Computed values

r2SCAN+rVV10 predicts that orthorhombic Rb₂SnO₂ (P2₁2₁2₁, #19) has an enthalpy of formation of -1.57 eV per atom.
r2SCAN predicts that cubic Mg₂Rh₃P (P4₁32, #213) has an enthalpy of formation of -0.72 eV per atom.
PBEsol predicts that rhombohedral Pd₁₂Te (R-3, #148) has an enthalpy of formation of -0.11 eV per atom.
r2SCAN predicts that Pu2Cu17 (R-3m) has an enthalpy of formation of -0.04 eV per atom.
HSE06 gives MgB2C2 (Pnnm) an enthalpy of formation of -0.17 eV per atom.
PBEsol gives monoclinic Li₃CaGa₂ (C2/m, #12) an enthalpy of formation of -0.29 eV per atom.
r2SCAN gives TiTe (Pnma) an enthalpy of formation of -0.78 eV per atom.
r2SCAN+rVV10 gives monoclinic HfMo₂O₈ (C2/m, #12) an enthalpy of formation of -2.58 eV per atom.
r2SCAN gives tetragonal ZrTa₃C₄ (I4/mmm, #139) an enthalpy of formation of -0.77 eV per atom.
r2SCAN+rVV10 predicts that tetragonal CaMgSn₂As₄ (I-4, #82) has an enthalpy of formation of -0.46 eV per atom.
HSE06 predicts that M'-type YTaO₄ has an enthalpy of formation of -3.40 eV per atom. As measured, it has a formation enthalpy of -2067 kJ/mol (M' monoclinic, powder, 298 K, oxide melt solution calorimetry with literature oxide enthalpies).
r2SCAN predicts that hexagonal WB₄ (P6₃/mmc, #194) has an enthalpy of formation of -0.24 eV per atom.
r2SCAN gives hexagonal Ti₂Pd₃Pt₃ (P6₃/mmc, #194) an enthalpy of formation of -0.81 eV per atom.
PBEsol predicts that trigonal ScRu₃Al₂ (P-3m1, #164) has an enthalpy of formation of -0.58 eV per atom.
r2SCAN+rVV10 gives hexagonal Pr₅CuBi₃ (P6₃/mcm, #193) an enthalpy of formation of -0.86 eV per atom.
r2SCAN+rVV10 gives trigonal Li₂SrSiO₄ (P3₁21, #152) an enthalpy of formation of -2.94 eV per atom.